Calculated properties

Within HSE06, orthorhombic ordered GeTe0.25Se0.75 (space group Pmn2_1, no. 31) is found to have a computed band gap of 0.88 eV.
tetragonal BiAl2Y5 (space group I4/mcm, no. 140) was studied in r2SCAN+rVV10, where its computed band gap equals 0.00 eV.
tetragonal Be15VSi16As32 (space group I-4, no. 82) was studied in r2SCANh, where its computed band gap equals 0.77 eV.
tetragonal SnBeAg2Te4 (space group I-42m, no. 121) was studied in HSE06, where its computed band gap equals 0.29 eV.
Within r2SCANh, rhombohedral Bi2SrTe4 (space group R-3m, no. 166) is found to have a computed band gap of 1.46 eV.
trigonal HfTl2F6 (space group P-3m1, no. 164) was studied in HSE06, where its computed band gap equals 6.04 eV.
tetragonal Mg2Rb3Cl7 (space group I4/mmm, no. 139) was studied in HSE06, where its computed band gap equals 6.16 eV.
Within HSE06, Sc3BiO (space group Pm-3m) is found to have a computed band gap of 0.00 eV.
monoclinic Ge3AsTe6 (space group P2_1/m, no. 11) was studied in HSE06, where its computed band gap equals 0.00 eV.
orthorhombic NaGe2N3 (space group Cmc2_1, no. 36) was studied in HSE06, where its computed band gap equals 3.95 eV.
Within HSEsol, Cs16LiAg7Nd8Br48 (space group Fm-3m) (remark: 4f levels left out) is found to have a computed band gap of 4.49 eV.
Within HSE06 with spin-orbit coupling, triclinic Bi4O7 (space group P-1, no. 2) is found to have a computed band gap of 2.14 eV. Experiment gives it a band gap of 1.89 eV (optical gap quoted from earlier work).